Calculated properties

Crystal & Symmetry & Case & Theory & Remark & Result & measured \\
\hline
hexagonal RbTe & P-62m, hexagonal & at a pressure of 2 GPa & GLLB-SC & - & directional harmonic mean hole mass ⟨1/m$_h$*⟩⁻¹ 1.339 m0 & - \\
tetragonal calcium carbodiimide & I-42d, tetragonal & - & PBEsol & - & theoretical density 1.750 g/cc; mean NN distance 1.503 Å; lattice constant a 10.18 Å; c-axis length 5.869 Å; mean distance between the calcium site and the 4 closest atoms 2.322 Å & CaCN2 (trigonal, R-3m): density 2.29 g/cm³ (293 K) \\
CaHfSiGeO7 & P1 & - & r2SCAN & - & calculated energy gap 5.1 eV & - \\
marcasite iron ditelluride & - & - & rev-vdW-DF2 & - & average volume per atom 21 Å³/atom & volume 21.44 Å³/atom (diffraction) \\
BaMgInGa2 & F222 & - & PET-OMat-S (machine-learned potential) & - & arithmetic mean of the Voigt and Reuss shear moduli 28.71 GPa; E$_{Hill}$ 69.08 GPa; VRH Poisson's ratio 0.203; polycrystalline longitudinal elastic wave velocity v$_l$ 3.824 km s⁻¹; transverse sound velocity v$_t$ of the polycrystalline aggregate 2.334 km s⁻¹; elastic Debye temperature θ$_D$ 258.3 K & - \\
triclinic AgAuLa$_2$O$_4$ & P-1, triclinic & uniaxial [010] strain of -1% & PET-MAD-S 1.6 (machine-learned potential) & - & average volume per atom 18 Å³/atom & - \\
monoclinic C$_5$H$_5$ClIN & P2$_1$/m, monoclinic & uniaxial [001] strain of -2.25% & HSE06+D3 & - & d$_{max}$ from N to its first coordination shell 1.047 Å & - \\
LiRhSi2 & P4/nmm & - & PBEsol & - & density of states within about 0.2 eV of the Fermi energy 0.270 states/eV per atom & - \\
Ru₄CoPtAl₆ & P4/mmm, tetragonal & - & PET-OMat-S (machine-learned potential) & - & bulk modulus B 188 GPa & - \\
Na3P & Pm-3m & - & MACE-MPA-0 (machine-learned potential) & - & arithmetic mean of the Voigt and Reuss shear moduli 7.83 GPa; E$_{Hill}$ 19.75 GPa; second-order elastic constant C$_{11}$ 37.15 GPa; second-order elastic constant C$_{12}$ 2.15 GPa; second-order elastic constant C$_{44}$ 4.25 GPa; VRH Poisson's ratio 0.262 & - \\
monoclinic C$_3$H$_9$ClSi & P2$_1$/m, monoclinic & - & SG4 & - & calculated energy gap 6.0 eV & - \\
C7H7IN2S & P-1 & at 2 GPa & rVV10 & - & average volume per atom 11 Å³/atom & - \\
zircon-type ytterbium orthoarsenate & - & uniaxial [001] strain of -3% & PBEsol & 4f levels left out & directional harmonic mean hole mass ⟨1/m$_h$*⟩⁻¹ 2.536 m0; E$_{strain}$ 10.91 meV per atom; uniaxial stress (tension positive) -9.293 GPa & - \\
monoclinic C$_2$H$_4$O$_2$SSe & Pc, monoclinic & at a pressure of 4.5 GPa & rVV10 & - & average volume per atom 10 Å³/atom & C2H4O2SSe (Pc) at ambient pressure: volume 11.87 Å³/atom (173 K, diffraction) \\
tetragonal La$_2$MoO$_6$ & I-42m, tetragonal & at a pressure of 6 GPa & PBEsol & doubtful & directional harmonic mean hole mass ⟨1/m$_h$*⟩⁻¹ 1.968 m0 & - \\
orthorhombic Co$_6$TaW & Pmm2, orthorhombic & under biaxial strain of +1% in the (001) plane & PBEsol+DMFT & - & largest local d moment surviving at long times in the paramagnet 0.380 Bohr magnetons; maximum equal-time d-shell moment 1.476 Bohr magnetons; quasiparticle mass renormalization 1.564 & - \\
tetragonal Co$_4$Pd$_5$ & I4/mmm, tetragonal & - & SevenNet-0 (machine-learned potential) & - & second-order elastic constant C$_{44}$ 90.67 GPa; VRH Poisson's ratio 0.343; polycrystalline longitudinal elastic wave velocity v$_l$ 4.707 km s⁻¹; transverse sound velocity v$_t$ of the polycrystalline aggregate 2.303 km s⁻¹; elastic Debye temperature θ$_D$ 321.3 K & - \\
trigonal Cd$_4$HgTe$_6$Zn & P3m1, trigonal & uniaxial [0001] strain of +3% & HSE06 & - & lattice constant a 4.547 Å; c-axis length 23.30 Å; theoretical density 5.895 g/cc; mean NN distance 2.808 Å; shortest bond length from Te to its first coordination sphere 2.707 Å; d$_{max}$ from Te to its first coordination shell 2.883 Å & - \\
NbF5 & P4/n & - & LAK & - & calculated energy gap 5.7 eV & - \\
triclinic C$_8$H$_{12}$O$_4$ & P-1, triclinic & at a pressure of 8 GPa & r2SCAN+D3(BJ)-ATM & - & effective mass of electrons 2.65 m0 & - \\
tetragonal Cu$_2$LiSc$_3$ & P4/mmm, tetragonal & in the unit cell of Sc$_3$Cu$_2$Zn & r2SCAN+SOC & - & density of states within about 0.2 eV of the Fermi energy 0.706 states/eV per atom & - \\
trigonal BInP$_2$ & P3m1, trigonal & - & PET-OMat-S (machine-learned potential) & without LO-TO splitting & top zone-centre optical mode 703 cm^-1 & - \\
monoclinic O$_4$TaTi & P2$_1$/c, monoclinic & - & r2SCAN & - & average volume per atom 11 Å³/atom & - \\
Co4AgRu5 & P4/mmm & -1% uniaxial strain along [100] & PBEsol & - & average volume per atom 12 Å³/atom & - \\
HgPbSeTe & R3m & - & LDA & - & average volume per atom 35 Å³/atom & - \\
orthorhombic Ir$_{10}$TaV & Imm2, orthorhombic & under biaxial strain of +2.4% in the (001) plane & r2SCAN & - & lattice constant a 8.466 Å; lattice constant b 8.972 Å; c-axis length 4.691 Å; theoretical density 20.08 g/cc; mean NN distance 2.712 Å; shortest bond length from Ta to its first coordination sphere 2.742 Å & - \\
monoclinic Cu2GeS3 & Cc & - & GLLB-SC & - & calculated smallest valence-to-conduction band gap at the same k-point 1.177 eV & band gap 1.59 eV (exciton photoluminescence) \\
Rb₂AsGeH & P2₁/m, monoclinic & - & r2SCAN & - & directional harmonic mean hole mass ⟨1/m$_h$*⟩⁻¹ 0.461 m0; arithmetic mean of the Voigt and Reuss shear moduli 9.19 GPa; E$_{Hill}$ 24.19 GPa; VRH Poisson's ratio 0.316; polycrystalline longitudinal elastic wave velocity v$_l$ 3.028 km s⁻¹ & - \\
orthorhombic Bi$_3$CoMn & Cmmm, orthorhombic & - & PBEsol+DMFT & - & largest local d moment surviving at long times in the paramagnet 3.790 Bohr magnetons; maximum equal-time d-shell moment 3.890 Bohr magnetons & - \\
La2SbSe & R-3m & - & r2SCAN & - & theoretical density 6.249 g/cc; mean NN distance 3.148 Å & - \\
orthorhombic RhTa$_5$ & Cmmm, orthorhombic & uniaxial [100] strain of +1% & HSE03 & - & calculated energy gap 0.0 eV & - \\
SbSO & I4/mmm & - & PBEsol & - & average volume per atom 17 Å³/atom & - \\